Calculated properties

crystal & space group & case & theory & remark & result & experimental value \\
\hline
AlKTe2 & #84 & - & r2SCAN+D3(BJ) & doubtful: it includes the strain energy of another functional's geometry & energy of formation -0.85 eV/atom & - \\
Mg2CdY3Cu3 & Amm2 & -1.5% biaxial strain in the (001) plane & PBEsol & - & density of states within about 0.2 eV of the Fermi level 0.788 states/eV per atom; energy relative to the unstrained cell 3.314 meV/atom; mean in-plane stress, positive in tension -1.648 GPa & - \\
V6Ni3Pt & Amm2 & at 12 GPa & PET-OMat-S (machine-learned potential) & - & volume 12.0 Å³/atom & - \\
ZnSe & P42/mnm & -0.75% biaxial strain in the (100) plane & DD-RSH-CAM & - & computed band gap 2.98 eV & unstrained ZnSe (cubic, F-43m): band gap 2.8 eV \\
Au2In2Sc3Zn2 & #8 & - & r2SCAN+SOC & - & volume 19.3 Å³/atom & - \\
SeV & #194 & +1.6% uniaxial strain along [1-100] & SevenNet-l3i5 (machine-learned potential) & not the ground state & volume 17.9 Å³/atom & unstrained SeV (P63/mmc): volume 16.59 Å³/atom (diffraction) \\
Ag6Au2Bi & #71 & - & WC & doubtful & density of states within about 0.2 eV of the Fermi level 0.264 states/eV per atom & - \\
Co2NbGe2 & P4/mbm & - & SevenNet-l3i5 (machine-learned potential) & - & elastic constant C44 32.82 GPa; Poisson's ratio (Hill average) 0.361; longitudinal speed of sound in a polycrystal 5.434 km/s; transverse speed of sound in a polycrystal 2.533 km/s; elastic Debye temperature 358.3 K & - \\
Ba2O6SnZr & #123 & - & SevenNet-l3i5 (machine-learned potential) & - & bulk modulus 147 GPa & - \\
LaNaO6Ti2 & #123 & -2% biaxial strain in the (100) plane & PBEsol & doubtful & hole mass (harmonic mean over directions) 1.199 m_e & - \\
Ge4SeTe3 & #8 & -3.6% biaxial strain in the (001) plane & HSE06 & - & lattice constant a 7.324 Å; lattice constant b 3.972 Å; lattice constant c 14.78 Å; density 5.942 g/cm³; mean distance to the nearest neighbour 2.720 Å; shortest distance from Se to its first shell of neighbours 2.608 Å & - \\
NiAgCu2In2 & P3m1 & - & HSE06 & - & density of states within about 0.2 eV of the Fermi level 0.246 states/eV per atom; shear modulus (Hill average) 31.87 GPa; Young's modulus (Hill average) 86.95 GPa; elastic constant C11 174.2 GPa; elastic constant C12 87.58 GPa; elastic constant C13 58.25 GPa & - \\